Calculated properties

At the DFT-PBEsol level, rhombohedral PdBa<sub>2</sub>Se [R-3m] shows a unit-cell parameter a of 4.555 Å and a cell parameter along the c axis of 22.66 Å.

According to DFT (r2SCAN), the Zn<sub>Cu</sub> defect in trigonal SnCuHf [P31m] (on 1 of 9 sublattice sites) has a unit-cell parameter a of 6.466 Å, a cell parameter along the c axis of 4.597 Å, an avg. dopant–NN distance (8 neighbors) of 2.739 Å and a relative change in mean atomic volume of 0.555 %.

According to DFT-PBEsol, the Al<sub>Ga</sub> defect (site 1 of 2) in tetragonal Ga<sub>2</sub>AgSe<sub>4</sub> [I-4] (on 1 of 10 sublattice sites) has a unit-cell parameter a of 5.573 Å, a cell parameter along the c axis of 10.84 Å, an avg. dopant–NN distance (4 neighbors) of 2.403 Å and a relative change in mean atomic volume of 0.186 %.

According to DFT (r2SCAN), the S<sub>N</sub> defect (site 2 of 5) in triclinic Ga<sub>3</sub>Sr<sub>3</sub>N<sub>5</sub> [P-1] (on 1 of 20 sublattice sites) has a unit-cell parameter a of 6.008 Å, a length of lattice vector b of 7.297 Å, a cell parameter along the c axis of 8.781 Å, an avg. dopant–NN distance (2 neighbors) of 2.355 Å and a relative change in mean atomic volume of 3.472 %.

According to DFT (r2SCAN), the Na<sub>Fe</sub> defect in L12 Fe<sub>3</sub>Ge (on 1 of 24 sublattice sites) has a unit-cell parameter a of 3.695 Å, an avg. dopant–NN distance (12 neighbors) of 2.687 Å and a relative change in mean atomic volume of 2.349 %.

According to DFT (r2SCAN), the Ge<sub>Al</sub> defect (site 3 of 3) in trigonal Al<sub>5</sub>Cu [P-3m1] (on 1 of 20 sublattice sites) has a unit-cell parameter a of 2.815 Å, a cell parameter along the c axis of 13.21 Å, an avg. dopant–NN distance (12 neighbors) of 2.771 Å and a relative change in mean atomic volume of 0.293 %.

At the DFT (r2SCAN) level, Sc substituting for Al (site 2 of 5) in TiAl3 [I4/mmm] (4.17% Sc) shows a unit-cell parameter a of 3.881 Å, a cell parameter along the c axis of 33.83 Å, an avg. dopant–NN distance (12 neighbors) of 2.867 Å and a relative change in mean atomic volume of 2.163 %.

According to DFT (r2SCAN), monoclinic ordered Sc<sub>0.5</sub>In<sub>0.5</sub>N [C2/c] has a unit-cell parameter a of 11.23 Å, a length of lattice vector b of 6.464 Å and a cell parameter along the c axis of 5.610 Å.

According to DFT (r2SCAN), the Cu<sub>Cd</sub> defect (site 1 of 6) in monoclinic ordered CdS<sub>0.5</sub>Se<sub>0.5</sub> [Pm] (on 1 of 12 sublattice sites) has a unit-cell parameter a of 7.261 Å, a length of lattice vector b of 4.195 Å, a cell parameter along the c axis of 10.36 Å, an avg. dopant–NN distance (4 neighbors) of 2.400 Å and a relative change in mean atomic volume of -2.837 %.

According to DFT (r2SCAN), the Te<sub>P</sub> defect in monoclinic ordered InP<sub>0.4</sub>As<sub>0.6</sub> [C2] (on 1 of 6 sublattice sites) has a unit-cell parameter a of 13.62 Å, a length of lattice vector b of 6.097 Å, a cell parameter along the c axis of 9.637 Å, an avg. dopant–NN distance (4 neighbors) of 2.890 Å and a relative change in mean atomic volume of 3.419 %.

At the DFT (r2SCAN) level, the Sn<sub>In</sub> defect (site 1 of 5) in triclinic AlIn<sub>5</sub>P<sub>4</sub>Sb<sub>2</sub> [P1] (on 1 of 20 sublattice sites) shows a unit-cell parameter a of 4.305 Å, a length of lattice vector b of 7.419 Å, a cell parameter along the c axis of 11.32 Å, an avg. dopant–NN distance (4 neighbors) of 2.649 Å and a relative change in mean atomic volume of 0.685 %.

According to DFT (r2SCAN), the I<sub>Se</sub> defect (next to 1 Cd, 2 Pb and 3 Sn) in monoclinic Sn<sub>2</sub>CdPbSe<sub>4</sub> [P2/m] (on 1 of 16 sublattice sites) (remark: doubtful: the cells may differ in a second way, such as a distortion that only some of them made, so their differences needn't come from the stated change) has a unit-cell parameter a of 7.354 Å, a length of lattice vector b of 4.338 Å, a cell parameter along the c axis of 7.466 Å, an avg. dopant–NN distance (6 neighbors) of 3.260 Å and a relative change in mean atomic volume of 4.534 %.

According to DFT (r2SCAN), the Al<sub>Zn</sub> defect in tetragonal Ga<sub>3</sub>ZnRh<sub>4</sub>La<sub>2</sub> [P-4m2] (on 1 of 4 sublattice sites) has a unit-cell parameter a of 4.318 Å, a cell parameter along the c axis of 10.07 Å, an avg. dopant–NN distance (4 neighbors) of 2.482 Å and a relative change in mean atomic volume of 0.092 %.

According to DFT (r2SCAN), tetragonal Al<sub>2</sub>CuIr<sub>2</sub>MnZr<sub>2</sub> [P-4m2] has a unit-cell parameter a of 4.398 Å and a cell parameter along the c axis of 6.292 Å.

At the DFT (r2SCAN) level, monoclinic Cd<sub>3</sub>PbSe<sub>4</sub> [Pm] shows a unit-cell parameter a of 7.480 Å, a length of lattice vector b of 4.352 Å, a cell parameter along the c axis of 7.560 Å and a β (conventional cell) of 97.23 deg.

According to DFT (r2SCAN), Hg substituting for In in YScInAl [P4mm] (1 in 8) has a unit-cell parameter a of 3.560 Å, a cell parameter along the c axis of 7.186 Å, an avg. dopant–NN distance (14 neighbors) of 3.311 Å and a relative change in mean atomic volume of -0.202 %.

According to DFT (r2SCAN), tetragonal Zn<sub>6</sub>NiMn [P4/mmm] has a unit-cell parameter a of 5.331 Å and a cell parameter along the c axis of 3.714 Å.

According to DFT (r2SCAN), Zr2Rh2Ag [P4/mbm] has a unit-cell parameter a of 7.532 Å, a cell parameter along the c axis of 3.198 Å, a ρ<sub>calc</sub> of 9.081 g/cm3, a mean NN distance of 2.724 Å and a closest atom–atom distance of 2.673 Å.

At the DFT (r2SCAN) level, the Fe<sub>Hf</sub> defect in hexagonal dihafnium sulfide [P6<sub>3</sub>/mmc] (on 1 of 16 sublattice sites) shows a unit-cell parameter a of 3.363 Å, a cell parameter along the c axis of 11.72 Å, an avg. dopant–NN distance (3 neighbors) of 2.689 Å and a relative change in mean atomic volume of -1.266 %.

According to hybrid DFT (HSE06), tetragonal Sr<sub>2</sub>HFCl<sub>2</sub> [P-4m2] has a unit-cell parameter a of 4.133 Å and a cell parameter along the c axis of 6.977 Å.

According to r2SCAN+D3(BJ), monoclinic HfSeTe [Pm] has a unit-cell parameter a of 6.678 Å, a length of lattice vector b of 3.866 Å, a cell parameter along the c axis of 13.21 Å, a ρ<sub>calc</sub> of 7.500 g/cm3, a mean NN distance of 2.737 Å and a β (conventional cell) of 90.33 deg.

At the DFT (r2SCAN) level, rhombohedral PbRu<sub>8</sub>B<sub>9</sub> [R3m] (distant dopant pair) shows a unit-cell parameter a of 8.904 Å, a cell parameter along the c axis of 16.90 Å and a minimum distance between the two lead atoms of 5.141 Å.

At the DFT (r2SCAN) level, the Se<sub>N</sub> defect in cubic AuMg<sub>3</sub>N [Pm-3m] (on 1 of 8 sublattice sites) shows a unit-cell parameter a of 4.315 Å, an avg. dopant–NN distance (6 neighbors) of 2.480 Å and a relative change in mean atomic volume of 6.356 %.

At the DFT (r2SCAN) level, the Te<sub>Se</sub> defect (next to 1 Ag, 2 Sc and 1 Zr) in orthorhombic ZrAgScSe<sub>4</sub> [Imma] (on 1 of 32 sublattice sites) shows a unit-cell parameter a of 7.936 Å, a length of lattice vector b of 7.984 Å, a cell parameter along the c axis of 11.26 Å, an avg. dopant–NN distance (4 neighbors) of 2.845 Å and a relative change in mean atomic volume of 0.673 %.

At the DFT (r2SCAN) level, SrCu2B2O6 [I4/mcm] (remark: not the ground state) shows a unit-cell parameter a of 9.018 Å and a cell parameter along the c axis of 6.646 Å. Measurements on it find a = 9.001, c = 6.655 Å (diffraction).

At the DFT (r2SCAN) level, the Ti<sub>V</sub> defect (site 3 of 3) in rhombohedral V<sub>3</sub>Ta<sub>2</sub>Hf<sub>2</sub>C<sub>7</sub> [R3m] (doped with 11.1% titanium) shows a unit-cell parameter a of 3.117 Å, a cell parameter along the c axis of 52.98 Å, an avg. dopant–NN distance (6 neighbors) of 2.171 Å and a relative change in mean atomic volume of 0.550 %.

According to DFT (r2SCAN), rhombohedral YLi<sub>2</sub>O<sub>6</sub>I [R-3] has a unit-cell parameter a of 5.138 Å and a cell parameter along the c axis of 15.16 Å.

At the DFT (r2SCAN) level, the Nb<sub>Ta</sub> defect (site 5 of 5) in monoclinic Ta<sub>5</sub>C<sub>2</sub>N<sub>3</sub> [Cm] (on 1 of 15 sublattice sites) shows a unit-cell parameter a of 7.713 Å, a length of lattice vector b of 2.982 Å, a cell parameter along the c axis of 10.04 Å, an avg. dopant–NN distance (6 neighbors) of 2.258 Å and a relative change in mean atomic volume of 0.057 %.

According to DFT (r2SCAN), the I<sub>Se</sub> defect in cubic ZnBe<sub>3</sub>Se<sub>4</sub> [P-43m] (on 1 of 32 sublattice sites) has a unit-cell parameter a of 5.309 Å, an avg. dopant–NN distance (4 neighbors) of 2.598 Å and a relative change in mean atomic volume of 0.903 %.

At the DFT (r2SCAN) level, the Si<sub>Ga</sub> defect (next to 4 Ir) in trigonal Ga<sub>6</sub>RhIr<sub>2</sub> [P-3m1] (on 1 of 24 sublattice sites) shows a unit-cell parameter a of 4.150 Å, a cell parameter along the c axis of 10.11 Å, an avg. dopant–NN distance (4 neighbors) of 2.416 Å and a relative change in mean atomic volume of -0.414 %.

At the DFT (r2SCAN) level, orthorhombic AlMnScS<sub>4</sub> [Imma] shows a unit-cell parameter a of 7.291 Å, a length of lattice vector b of 7.367 Å and a cell parameter along the c axis of 10.39 Å.

According to DFT-PBEsol, the Ce<sub>Gd</sub> defect in hexagonal CuGdO<sub>2</sub> [P6<sub>3</sub>/mmc] (on 1 of 8 sublattice sites) has a unit-cell parameter a of 3.609 Å, a cell parameter along the c axis of 11.23 Å, an avg. dopant–NN distance (6 neighbors) of 2.346 Å and a relative change in mean atomic volume of 0.904 %.